Crystal	Space group	Case	Functional	Remark	Cell volume per atom [Å³/atom]	expt.
tetragonal Cd2SSe	P4/mmm, tetragonal	+2% (001) biaxial strain	PET-MAD-S 1.6 (machine-learned potential)	-	22.1	-
orthorhombic NbTaSi2	Amm2, orthorhombic	-	PET-OMAD-S (machine-learned potential)	-	15.7	-
tetragonal LaMnSbO	P4/nmm, tetragonal	-	PBE	not the ground state	21.2	-
monoclinic Pb3Sn	C2/m, monoclinic	-	WC	-	29.6	-
orthorhombic Ru2Cl3Br3	Amm2, orthorhombic	+1.6% (001) biaxial strain	rVV10	-	25.1	-
trigonal In2SeS	P3m1, trigonal	at 4.5 GPa	PBE+D3(BJ)	-	24.8	-
HfCoNi2Si4	Pm	-	PBE	-	13.3	-
rhombohedral Ge2Si3C3Sn2	R3m, rhombohedral	-	rev-vdW-DF2	-	16.9	-
orthorhombic NiCu	Cmmm, orthorhombic	at 12 GPa	PET-OMat-S (machine-learned potential)	-	10.6	-
monoclinic Hf4S5Te3	Cm, monoclinic	-	PBEsol	-	24.9	-
cubic Hf3N4	I-43d, cubic	-	PET-OMat-S (machine-learned potential)	-	10.8	volume = 10.75 Å³/atom (diffraction)
tetragonal MgGeO3	P4mm, tetragonal	-	LDA	-	11.0	MgGeO3 (C2/c): volume = 10.88 Å³/atom (293 K, diffraction)